Simulation summary

Within HSE06, LiAl4O5(OH)3 (Pm) is found to have a computed band-gap energy of 7.40 eV.
K3Pb5ThF17 (P1) was studied in HSE06, where its computed band-gap energy equals 5.46 eV.
Experiment gives SiC (phase not stated) a band gap of 2.3 eV (298 K, one of two polymorphs). SiC (R-3) was studied in HSE06, where its computed band-gap energy equals 3.94 eV.
As measured, CdTiO3 (R-3) has a band gap of 4.0 eV (film, 151.04 nm, UV-Vis transmission). ilmenite CdTiO3 (R-3) was studied in r2SCANh, where its computed band-gap energy equals 4.41 eV.
Within HSE06, SiAsS (P-1) is found to have a computed band-gap energy of 1.94 eV.
In the lab, TeO2 (P41212) shows an optical gap of 3.5 eV. Within HSE06, TeO2 (Fm-3m) is found to have a computed band-gap energy of 1.61 eV.
Cd2Ge2AsP3 (C2) (start: HSE06) was studied in G0W0 from HSE06 with spin-orbit coupling, where its computed band-gap energy equals 1.49 eV.
CaSnTe2 (C2/m) was studied in HSE06, where its computed band-gap energy equals 1.33 eV.
Within HSE06, Pb4TiGe3O12 (R3m) is found to have a computed band-gap energy of 1.94 eV.
LiTaSe2 (R3m) was studied in r2SCAN+rVV10, where its computed band-gap energy equals 0.83 eV.
Within HSE06, Dy9S8F11 (Imm2) (remark: 4f levels left out) is found to have a computed band-gap energy of 2.18 eV.
Within r2SCAN, PrNi2AlSi2 (Cmmm) (remark: 4f levels left out) is found to have a computed band-gap energy of 0.00 eV.
Within DD-RSH-CAM with spin-orbit coupling, Ag2CdSiTe2Se2 (C2) is found to have a computed band-gap energy of 1.46 eV.
Within HSE06, MnIn2O4 (Fd-3m) is found to have a computed band-gap energy of 2.34 eV.
Cs2P4O11 (P21212) was studied in HSEsol, where its computed band-gap energy equals 6.75 eV.
BaB2Se6 (Cmce) was studied in HSE06, where its computed band-gap energy equals 2.62 eV.
Within HSE06, CuNiV2O7 (P21/c) is found to have a computed band-gap energy of 3.21 eV.
Within HSE06, Ac3RhO7 (Cmcm) is found to have a computed band-gap energy of 1.13 eV.